First-principles data

Crystal	Space group	System	observed	Functional	Remark	Result
Y6CuSe3S2	C2/m	-	-	PBEsol	without LO-TO splitting	ω_max(Γ) 284 cm⁻¹
Cu4NiCo	P3m1, No. 156	(11-20) facet, 6.2 Å thin film	-	AM05	-	net magnetization 0.39 μB/atom
ZnHg2STe2	P3m1, No. 156	(11-20) facet, 8.7 Å thin film	-	r2SCAN	-	mean nearest-neighbour distance 2.538 Å; slab thickness between the outermost nuclei 7.602 Å; shortest nearest-neighbor distance 2.257 Å
Lu4Te2SeS	P2/m, No. 10	-	-	HSEsol	-	calculated bandgap 0.00 eV
VRu3Si2	P4/mmm	-	-	HSE06	-	density of states within about 0.4 eV of the Fermi energy 0.237 states/eV per atom; spin polarization P close to the Fermi level 54.41 %; largest local spin magnetic moment μ_spin 1.333 Bohr magnetons
ZrBi	P213	(001) surface, 5.8 Å film	-	LDA	doubtful: it includes the strain energy of another functional's geometry	surface energy per unit area 0.67 J/m2
Co2CdF6	P-31m, No. 162	-	-	LDA+U	doubtful	hole effective mass (harmonic mean over directions) 8.359 mₑ
Mo2CoNi	I4/mmm	neutral B interstitial, 32-atom cell	-	r2SCAN	-	density of states within about 0.4 eV of the Fermi energy 0.681 states/eV per atom; spin polarization P close to the Fermi level 23.50 %; total spin magnetic moment of the cell 9.826 Bohr magnetons; largest local spin magnetic moment μ_spin 1.396 Bohr magnetons
ScPtGa	P31m	Hg substituting for Ga, 1 in 9	-	PBEsol	-	energy of substitution 0.90 eV
Pd2Li	Fd-3m, No. 227	neutral Pd vacancy (V(Pd)), simulation box of 24 atoms	-	HSE06	-	density of states within about 0.4 eV of the Fermi energy 0.390 states/eV per atom
CuNi3Fe2	P4/mmm, No. 123	-	-	EAM (force field)	-	volume 11.4 Å3/atom
C11b Cr2Al	I4/mmm	Mo substituting for Cr, 25% Mo	-	PBEsol+DMFT	-	maximum dynamically screened moment of a d shell in the paramagnetic state 0.382 Bohr magnetons; maximum instantaneous local moment of a d shell 2.042 Bohr magnetons
Sr2OTe	Cmcm, No. 63	(100) facet, 10.6 Å thin film	-	HISS	-	calculated bandgap 2.19 eV
ordered MgS0.8Te0.2	I4/m, No. 87	-	-	PBEsol	-	volume 19.1 Å3/atom
VMoS3Se	Cm, No. 8	two-dimensional crystal, 1-layer slab	-	vdW-DF3-opt1	-	density of states within about 0.2 eV of the Fermi energy 0.613 states/eV per atom
AgSbS	Pnma, No. 62	(100) facet, 18.5 Å thin film	-	HSE06	-	CBM depth below vacuum 4.22 eV
Mg4SiGeO8	P3m1, No. 156	-	-	PBEsol	-	static dielectric constant 8.3
TaSe2H	R3m	neutral Ta vacancy, 28-atom cell, from the pure elements	-	LDA	doubtful: it includes the strain energy of another functional's geometry	E_f 7.78 eV
SnAu2Ba2	Immm, No. 71	-	-	r2SCAN+SOC	-	density of states within about 0.2 eV of the Fermi energy 0.286 states/eV per atom
SnTi2Hf2S10	C2/m, No. 12	two-dimensional crystal, 1-layer slab	-	r2SCAN+D3(BJ)	-	formation enthalpy -1.40 eV atom⁻¹
ordered Hg0.4Zn0.6Te	Cm, No. 8	(010) facet, 8.8 Å thin film	-	HSE06	-	IP 5.58 eV
CuRbCl3	I4/mmm, No. 139	-	-	r2SCAN	-	formation enthalpy -1.38 eV atom⁻¹
Pt6Mg2B	Fm-3m, No. 225	-	-	r2SCAN	-	volume 14.7 Å3/atom
baddeleyite (ZrO2)	-	Pb on the Zr site (Pb(Zr)), 1/8 substitution	undoped ZrO2 (P21/c): band gap 5.5 eV	DD-RSH-CAM	-	calculated widest band gap in the vicinity of the Fermi level 4.822 eV; calculated electronic gap between occupied and empty levels 4.822 eV
CrWTa4	P4/mmm, No. 123	(110) facet, 6.7 Å thin film	-	HSE06	-	calculated bandgap 0.00 eV
Co6TiSi6	P-31m, No. 162	Sb on the Si site (Sb(Si)) (site 1 of 3), 1/18 substitution	-	HSE06	doubtful	energy of substitution 2.22 eV
Al2SiSe	I-42d, No. 122	(110) facet, 4.0 Å thin film	-	MS-PBEl	-	IP 5.32 eV
AsNbO4	P-1, No. 2	two-dimensional crystal, 1-layer slab	-	LDA	-	CBM depth below vacuum 3.68 eV
Al2Ga2N3P	R3m, No. 160	-	-	PBEsol	-	bulk modulus 142 GPa
In2Ag3Au4	C2/m, No. 12	(001) facet, 8.4 Å thin film	-	r2SCAN	-	surface energy per unit area 0.98 J/m2
ZnAu2Mn	-	(110)-oriented film, thickness ~9 Å, Pd replacing the outermost Au atoms	-	HSE06	-	calculated bandgap 0.00 eV
CuAu3	Pmmn, No. 59	Ni on the Au site (Ni(Au)) (site 2 of 2), 1/24 substitution	-	r2SCAN	-	density of states within about 0.4 eV of the Fermi energy 0.319 states/eV per atom